Simulation summary

DFT-r2SCAN run on Mg4P6N12Te (space group I-43m, No. 217) finished: rate of change of the band gap with pressure = 55.1 meV/GPa, calculated band gap volume deformation potential = -8.46 eV, calculated direct band gap deformation potential ∂Eg,dir/∂ln V = -8.46 eV, modulus of hydrostatic compression = 153 GPa
DFT-r2SCAN run on RbC2N7O6 (space group P-1, No. 2) finished: rate of change of the band gap with pressure = -151 meV/GPa, calculated band gap volume deformation potential = 1.60 eV, calculated direct band gap deformation potential ∂Eg,dir/∂ln V = 2.00 eV, modulus of hydrostatic compression = 10.6 GPa
r2SCAN+rVV10 run on RbPtPaS3 (rubidium platinum protactinium sulfide) (space group Cmcm, No. 63) finished: rate of change of the band gap with pressure = 9.5 meV/GPa, calculated band gap volume deformation potential = -0.40 eV, calculated direct band gap deformation potential ∂Eg,dir/∂ln V = -0.17 eV, modulus of hydrostatic compression = 42.0 GPa
DFT-r2SCAN run on wurtzite beryllium selenide (space group P6_3mc, No. 186) finished: rate of change of the band gap with pressure = -43.1 meV/GPa, calculated band gap volume deformation potential = 3.42 eV, calculated direct band gap deformation potential ∂Eg,dir/∂ln V = -3.34 eV, modulus of hydrostatic compression = 79.4 GPa [experiment: BeSe (zinc blende (B3), F-43m): bulk modulus = 92.2 GPa (powder, 300 K)]
DFT-r2SCAN run on Sr2BiNbO6 (space group Pn-3) finished: rate of change of the band gap with pressure = -21.7 meV/GPa, calculated band gap volume deformation potential = 3.06 eV, calculated direct band gap deformation potential ∂Eg,dir/∂ln V = 3.06 eV, modulus of hydrostatic compression = 141 GPa
r2SCAN+U run on BaYCuCoO5 (space group P4mm, No. 99) finished: rate of change of the band gap with pressure = 1.8 meV/GPa, calculated band gap volume deformation potential = -0.20 eV, volume scaling exponent of the magnetic moment = 0.18, modulus of hydrostatic compression = 111 GPa
r2SCAN+U run on Ba2Nd2Fe4O11 (barium neodymium iron oxide) (space group Cmmm, No. 65) (remark: 4f levels left out; 4f moments left out) finished: rate of change of the band gap with pressure = -7.3 meV/GPa, calculated band gap volume deformation potential = 1.15 eV, volume scaling exponent of the magnetic moment = 0.14, modulus of hydrostatic compression = 159 GPa
r2SCAN+rVV10 run on PtTeSe4 (space group C2/m, No. 12) finished: rate of change of the band gap with pressure = -83.8 meV/GPa, calculated band gap volume deformation potential = 2.56 eV, calculated direct band gap deformation potential ∂Eg,dir/∂ln V = 2.88 eV, modulus of hydrostatic compression = 30.6 GPa
r2SCAN+rVV10 run on BaAl2As2 (barium aluminum arsenide) (space group P2_1/c, No. 14) finished: rate of change of the band gap with pressure = 26.4 meV/GPa, calculated band gap volume deformation potential = -1.17 eV, calculated direct band gap deformation potential ∂Eg,dir/∂ln V = -1.41 eV, modulus of hydrostatic compression = 44.2 GPa
r2SCAN+U run on AgCoCrF6 (silver cobalt chromium fluoride) (space group P-31c, No. 163) finished: rate of change of the band gap with pressure = -78.9 meV/GPa, calculated band gap volume deformation potential = 3.97 eV, calculated direct band gap deformation potential ∂Eg,dir/∂ln V = 2.00 eV, volume scaling exponent of the magnetic moment = 0.01, modulus of hydrostatic compression = 50.4 GPa
DFT-r2SCAN run on MgAlBO4 (space group Pnma) finished: rate of change of the band gap with pressure = 64.9 meV/GPa, calculated band gap volume deformation potential = -11.4 eV, calculated direct band gap deformation potential ∂Eg,dir/∂ln V = -9.40 eV, modulus of hydrostatic compression = 176 GPa
r2SCAN+rVV10 run on B2S2O9 (space group C2) finished: rate of change of the band gap with pressure = 23.0 meV/GPa, calculated band gap volume deformation potential = -0.67 eV, calculated direct band gap deformation potential ∂Eg,dir/∂ln V = -2.23 eV, modulus of hydrostatic compression = 29.3 GPa
r2SCAN+U run on Ba2YCrO6 (barium yttrium chromium oxide) (space group Fm-3m, No. 225) finished: rate of change of the band gap with pressure = 0.7 meV/GPa, calculated band gap volume deformation potential = -0.11 eV, calculated direct band gap deformation potential ∂Eg,dir/∂ln V = -0.24 eV, volume scaling exponent of the magnetic moment = 1.13, modulus of hydrostatic compression = 151 GPa
DFT-r2SCAN run on lithium hexafluoroplatinate(IV) (space group P4_2/mnm, No. 136) finished: rate of change of the band gap with pressure = 14.9 meV/GPa, calculated band gap volume deformation potential = -0.85 eV, calculated direct band gap deformation potential ∂Eg,dir/∂ln V = -1.14 eV, modulus of hydrostatic compression = 57.0 GPa
DFT-r2SCAN run on Co5MnS8 (cobalt manganese sulfide) (space group F-43m, No. 216) finished: rate of change of the band gap with pressure = -23.1 meV/GPa, calculated band gap volume deformation potential = 2.44 eV, calculated direct band gap deformation potential ∂Eg,dir/∂ln V = 2.63 eV, volume scaling exponent of the magnetic moment = 0.62, modulus of hydrostatic compression = 106 GPa
DFT-r2SCAN run on LiSr2SiO4F (space group P2_1/m, No. 11) finished: rate of change of the band gap with pressure = 75.6 meV/GPa, calculated band gap volume deformation potential = -6.53 eV, calculated direct band gap deformation potential ∂Eg,dir/∂ln V = -6.95 eV, modulus of hydrostatic compression = 86.4 GPa
DFT-r2SCAN run on Ca6AlN5 (calcium aluminum nitride) (space group P6_3/mcm, No. 193) finished: rate of change of the band gap with pressure = -12.7 meV/GPa, calculated band gap volume deformation potential = 1.01 eV, calculated direct band gap deformation potential ∂Eg,dir/∂ln V = 1.64 eV, modulus of hydrostatic compression = 79.2 GPa
r2SCAN+rVV10 run on CuTiPS5 (space group P-1, No. 2) finished: rate of change of the band gap with pressure = -18.2 meV/GPa, calculated band gap volume deformation potential = 0.40 eV, calculated direct band gap deformation potential ∂Eg,dir/∂ln V = 0.04 eV, modulus of hydrostatic compression = 21.9 GPa
DFT-r2SCAN run on CsNaHfF6 (cesium sodium hafnium fluoride) (space group P-31c, No. 163) finished: rate of change of the band gap with pressure = 84.9 meV/GPa, calculated band gap volume deformation potential = -1.68 eV, calculated direct band gap deformation potential ∂Eg,dir/∂ln V = -1.68 eV, modulus of hydrostatic compression = 19.8 GPa
DFT-r2SCAN run on MgZn4O5 (space group P3m1) finished: rate of change of the band gap with pressure = 9.8 meV/GPa, calculated band gap volume deformation potential = -1.42 eV, calculated direct band gap deformation potential ∂Eg,dir/∂ln V = -1.42 eV, modulus of hydrostatic compression = 145 GPa
r2SCAN+rVV10 run on BaMgBiF (barium magnesium bismuth fluoride) (space group P4/nmm, No. 129) finished: rate of change of the band gap with pressure = 1.3 meV/GPa, calculated band gap volume deformation potential = -0.05 eV, calculated direct band gap deformation potential ∂Eg,dir/∂ln V = -0.05 eV, modulus of hydrostatic compression = 40.7 GPa
DFT-r2SCAN run on AuV2S4 (gold vanadium sulfide) (space group Imm2, No. 44) finished: rate of change of the band gap with pressure = -2.8 meV/GPa, calculated band gap volume deformation potential = 0.16 eV, calculated direct band gap deformation potential ∂Eg,dir/∂ln V = 2.44 eV, volume scaling exponent of the magnetic moment = 3.35, modulus of hydrostatic compression = 57.7 GPa
r2SCAN+rVV10 run on BaCaMgTe3 (space group Cmcm) finished: rate of change of the band gap with pressure = -78.8 meV/GPa, calculated band gap volume deformation potential = 2.30 eV, calculated direct band gap deformation potential ∂Eg,dir/∂ln V = 1.89 eV, modulus of hydrostatic compression = 29.2 GPa
DFT-r2SCAN run on beta-calcium pentafluoroaluminate finished: rate of change of the band gap with pressure = 90.0 meV/GPa, calculated band gap volume deformation potential = -6.12 eV, calculated direct band gap deformation potential ∂Eg,dir/∂ln V = -6.12 eV, modulus of hydrostatic compression = 68.0 GPa
DFT-r2SCAN run on Rb2CuCr4O14·2H2O (space group P-1) finished: rate of change of the band gap with pressure = -96.9 meV/GPa, calculated band gap volume deformation potential = 1.55 eV, calculated direct band gap deformation potential ∂Eg,dir/∂ln V = 1.60 eV, modulus of hydrostatic compression = 16.0 GPa
DFT-r2SCAN run on Cu2AlF6 (copper aluminum fluoride) (space group Pnnm, No. 58) finished: rate of change of the band gap with pressure = -8.5 meV/GPa, calculated band gap volume deformation potential = 0.37 eV, calculated direct band gap deformation potential ∂Eg,dir/∂ln V = 0.44 eV, volume scaling exponent of the magnetic moment = 0.06, modulus of hydrostatic compression = 42.9 GPa
DFT-r2SCAN run on K3MnO3Se (space group R3c, No. 161) finished: rate of change of the band gap with pressure = 9.9 meV/GPa, calculated band gap volume deformation potential = -0.27 eV, calculated direct band gap deformation potential ∂Eg,dir/∂ln V = -0.29 eV, volume scaling exponent of the magnetic moment = 0.07, modulus of hydrostatic compression = 27.6 GPa
r2SCAN+U run on SrLaMnWO6 (space group I-4, No. 82) finished: rate of change of the band gap with pressure = -18.1 meV/GPa, calculated band gap volume deformation potential = 2.62 eV, calculated direct band gap deformation potential ∂Eg,dir/∂ln V = 2.62 eV, volume scaling exponent of the magnetic moment = 0.20, modulus of hydrostatic compression = 145 GPa
DFT-r2SCAN run on La6TeO12 (space group R-3, No. 148) finished: rate of change of the band gap with pressure = 21.9 meV/GPa, calculated band gap volume deformation potential = -2.83 eV, calculated direct band gap deformation potential ∂Eg,dir/∂ln V = -2.60 eV, modulus of hydrostatic compression = 130 GPa
DFT-r2SCAN run on B8O (space group Cm, No. 8) finished: rate of change of the band gap with pressure = 8.0 meV/GPa, calculated band gap volume deformation potential = -1.74 eV, modulus of hydrostatic compression = 216 GPa
DFT-r2SCAN run on MgZnTi2O6 (magnesium zinc titanium oxide) (space group R3, No. 146) finished: rate of change of the band gap with pressure = 3.1 meV/GPa, calculated band gap volume deformation potential = -0.57 eV, calculated direct band gap deformation potential ∂Eg,dir/∂ln V = -0.82 eV, modulus of hydrostatic compression = 183 GPa
DFT-r2SCAN run on Ho2CF2 (space group P-3m1, No. 164) (remark: 4f levels left out) finished: rate of change of the band gap with pressure = -2.2 meV/GPa, calculated band gap volume deformation potential = 0.29 eV, calculated direct band gap deformation potential ∂Eg,dir/∂ln V = 0.68 eV, modulus of hydrostatic compression = 132 GPa